Simulation summary

- Ce2BiN2 in I4/mmm: r²SCAN formation energy from the elements -1.48 eV/atom
- Tl2CdO2Cl4 in Cm, No. 8: r2SCAN+rVV10 formation energy from the elements -1.03 eV/atom
- ZrIrZn in Pnma: r²SCAN formation energy from the elements -0.73 eV/atom
- SrGeN2 in I-42d, No. 122: r²SCAN formation energy from the elements -0.71 eV/atom
- RbNa2BaH5 in C2, No. 5: r²SCAN formation energy from the elements -0.37 eV/atom
- Tb2ThNi2 in C2/m, No. 12: r²SCAN formation energy from the elements -0.33 eV/atom
- KBaMgF5 in P4/nmm, No. 129: r²SCAN formation energy from the elements -3.78 eV/atom
- SrCuPS4 in Ama2, No. 40: r²SCAN formation energy from the elements -1.00 eV/atom
- Ca2TeSe in P4/mmm: r2SCAN+rVV10 formation energy from the elements -2.10 eV/atom
- Sn2GeTe2Se in P3m1, No. 156: r2SCAN+rVV10 formation energy from the elements -0.24 eV/atom
- CaRe4Al8 in I4/mmm, No. 139: r²SCAN formation energy from the elements -0.32 eV/atom
- ThCoP in P63/mmc: r²SCAN formation energy from the elements -1.11 eV/atom
- Li2MgGeO4 in P4122: r²SCAN formation energy from the elements -2.33 eV/atom
- ReO(PO4) in P4/n, No. 85: r²SCAN formation energy from the elements -1.86 eV/atom
- Tl2BrF in I4/mcm: r2SCAN+rVV10 formation energy from the elements -1.36 eV/atom
- γ-titanium aluminide: r²SCAN formation energy from the elements -0.44 eV/atom [measured: formation enthalpy = -72.7 kJ/mol]